- ZnHgCd<sub>2</sub>Se<sub>4</sub> (Ima2): Stillinger-Weber (force field) modulus of rigidity (Hill average) 27.89 GPa, VRH Young's modulus 71.93 GPa, highest phonon frequency at q = 0 for the cell used in the calculation 301.5 cm⁻¹, ΔE relative to the Amm2 configuration -0.834 meV per atom, Voigt-Reuss-Hill Poisson ratio ν<sub>VRH</sub> 0.289, aggregate compressional wave velocity V<sub>P</sub> 3.858 km/s
- RuTiZrBa<sub>3</sub>O<sub>9</sub> (Amm2): MACE-MPA-0 (machine-learned potential) lowest q = 0 optical phonon frequency ν<sub>opt</sub> (minus sign if imaginary) -255.6 cm⁻¹
- Pt<sub>3</sub>Na<sub>2</sub>O<sub>4</sub> (Immm): r2SCAN (remark: doubtful) m<sub>e</sub>* 1.76 m_0
- AlInAuCuTe<sub>4</sub> (I-4), +1.6% equibiaxial strain in (110): PBEsol V/N 30.1 A^3/atom
- Sc2RuIr (Fm-3m): r2SCAN compression modulus 167 GPa
- borazine (BNH<sub>2</sub>), under 1 GPa: HSE06+D3(BJ) (remark: without LO-TO splitting) maximum zone-center phonon frequency (no LO-TO splitting) 3647 cm⁻¹; vs experiment: BNH2 (P43212) at ambient pressure: highest zone-centre phonon 3442 cm⁻¹ (105 K, ATR infrared spectroscopy)
- Mn2Hg3Se2Te3 (C2/m): HSE06 computed VBM–CBM gap 0.00 eV
- IrBaSiO<sub>6</sub> (P312), +6.75% shear deformation between [0001] and [11-20]: HSEsol magnetization M 0.33 μ_B/atom
- InCu<sub>3</sub>Ag (P-1): PET-OMat-S (machine-learned potential) modulus of rigidity (Hill average) 25.80 GPa, VRH Young's modulus 70.83 GPa, Voigt-Reuss-Hill Poisson ratio ν<sub>VRH</sub> 0.373, aggregate compressional wave velocity V<sub>P</sub> 3.768 km/s, polycrystalline transverse sound velocity 1.697 km/s, Debye temperature from elastic wave velocities 229.4 K
- VSCl (C2/m), -2.4% uniaxial strain along [010]: r²SCAN+D3(BJ) longest center-to-vertex distance in the S coordination polyhedron 2.273 Å, average Poisson strain 0.502 %
- Mo7Ru (Im-3m): rMS-RPBEl formation enthalpy 0.07 eV per atom
- In<sub>3</sub>S<sub>4</sub> (R-3m): rev-vdW-DF2 electronic DOS in a window of about ±0.2 eV centered on the Fermi energy 0.159 states/eV per atom
- Co<sub>2</sub>Ti<sub>5</sub> (C2/c): r2SCAN smallest first-neighbour distance of titanium 2.301 Å, longest center-to-vertex distance in the Ti coordination polyhedron 3.059 Å
- PbCd<sub>3</sub>Se<sub>4</sub> (Pm-3m): HSE06 electronic DOS in a window of about ±0.2 eV centered on the Fermi energy 0.095 states/eV per atom
- Fe3Co4Sn2 (P-3m1): HISS computed VBM–CBM gap 0.00 eV
- LuNa<sub>3</sub>Cl<sub>6</sub> (R-3): WC compression modulus 21 GPa